Calculated properties

## Ru3Co3Ni2Al4 (P2/m)
hybrid DFT (HSE06) results
total magnetic moment per atom: 0.49 μB/atom

## Mn2HfWO8(010) slab (Cmmm), 3.5-Å-thick slab
PBEsol+SOC results
remark: not the ground state
total magnetic moment per atom: 0.67 μB/atom

## Rh3CoGa4 (P4/mmm)
DFT-PBEsol results
total magnetic moment per atom: 0.05 μB/atom

## Pd2NiAu (P4/mmm), (110) surface, 5.9 Å film
DFT-PBEsol results
total magnetic moment per atom: 0.37 μB/atom

## Mn5FeCo4(110) slab (P4/mmm), 7.9-Å-thick slab
DFT (r2SCAN) results
total magnetic moment per atom: 2.70 μB/atom

## YFe4Sn6, (001) film, ~9 Å thick, indexed on the ordered crystal's axes, outermost Sn replaced by Si
hybrid DFT (HSE06) results
total magnetic moment per atom: 0.90 μB/atom

## VInF3(010) slab (C2/m), 8.0-Å-thick slab
DFT-PBEsol results
total magnetic moment per atom: 0.48 μB/atom

## MnFe2Co3Ni4 (Pmm2)
DFT (LDA) results
remark: doubtful
total magnetic moment per atom: 0.89 μB/atom

## CoPd2 (C2/m), (001) surface, 17.8 Å film
hybrid DFT (HSE06) results
remark: doubtful: the cells may be in different spin or electronic states, so their differences needn't come from the stated change
total magnetic moment per atom: 0.94 μB/atom

## TiMnRuSn (F-43m)
DFT (r2SCAN) results
remark: doubtful
total magnetic moment per atom: 0.51 μB/atom

## UCu2Ge2 (I4/mmm)
hybrid DFT (HSE06) results
total magnetic moment per atom: 0.56 μB/atom
experiment: saturation moment per atom 0.348 μB (single crystal, 2 K, SQUID magnetometry)

## SrLaCo (Cmcm), (100) surface, 7.8 Å film
DFT-PBEsol results
total magnetic moment per atom: 0.08 μB/atom

## Mn4Ir3PtSn4 (P-43m)
DFT-PBEsol results
remark: not the ground state
total magnetic moment per atom: 1.11 μB/atom

## Ti3RhCo4Ir4 (P2/m)
PBEsol+SOC results
total magnetic moment per atom: 0.14 μB/atom

## CoAlF6 (R-3)
hybrid DFT (HSE06) results
total magnetic moment per atom: 0.50 μB/atom

## FeNb2Te6 (C2/m)
rVV10 results
total magnetic moment per atom: 0.26 μB/atom

## DyRh2Si2 (I4/mmm)
hybrid DFT (HSE06) results
total magnetic moment per atom: 1.03 μB/atom

## TaMnPt2(100) slab (I4/mmm), 5.8-Å-thick slab
HSE03 results
total magnetic moment per atom: 0.87 μB/atom

## Pt2NiAg (R-3m)
BEEF-vdW results
total magnetic moment per atom: 0.28 μB/atom

## CaFe2SiP(100) slab (I4mm), 7.7-Å-thick slab
WC results
total magnetic moment per atom: 0.37 μB/atom

## MoFe2Pt3(110) slab (P4/mmm), 7.6-Å-thick slab
MS-B86bl results
total magnetic moment per atom: 1.13 μB/atom

## LaRuCo2 (R3m), (11-20) surface, 8.3 Å film
hybrid DFT (HSE06) results
total magnetic moment per atom: 1.16 μB/atom

## ZrCr6Ge6(10-11) slab (P6/mmm), 7.6-Å-thick slab
r2SCAN+rVV10 results
remark: doubtful
total magnetic moment per atom: 0.57 μB/atom

## TiPt2Al4(11-20) slab (R-3m), 10.7-Å-thick slab
DFT (r2SCAN) results
remark: doubtful
total magnetic moment per atom: 0.00 μB/atom

## NbNi8, (100) film, around 11 Å thick, {110} surface in the parent cubic setting, substitutional Co on the outermost Ni sites
DFT (LDA) results
total magnetic moment per atom: 0.47 μB/atom

## CoNi3Cu6 (C2)
DFT (r2SCAN) results
total magnetic moment per atom: 0.33 μB/atom

## Ti6Bi2N, (0001) film, ~14 Å thick, indexed on the ordered crystal's axes, outermost Bi replaced by Sc
DFT (r2SCAN) results
remark: doubtful: the cell isn't fully relaxed
total magnetic moment per atom: 0.37 μB/atom

## Mg2MnBr6 (P-31m)
DFT-PBEsol results
total magnetic moment per atom: 0.56 μB/atom

## GdYNb2O8 (I-4m2)
N12-SX results
total magnetic moment per atom: 0.58 μB/atom

## HfZrMoO6 (P1)
DFT-PBEsol results
total magnetic moment per atom: 0.22 μB/atom

## Cr2MnZnF8(100) slab (C2/m), 10.2-Å-thick slab
vdW-DF2 results
remark: not the ground state
total magnetic moment per atom: 1.06 μB/atom

## TbAgTe2(100) slab (P-42_1m), 3.5-Å-thick slab
DFT (r2SCAN) results
remark: not the ground state
total magnetic moment per atom: 1.50 μB/atom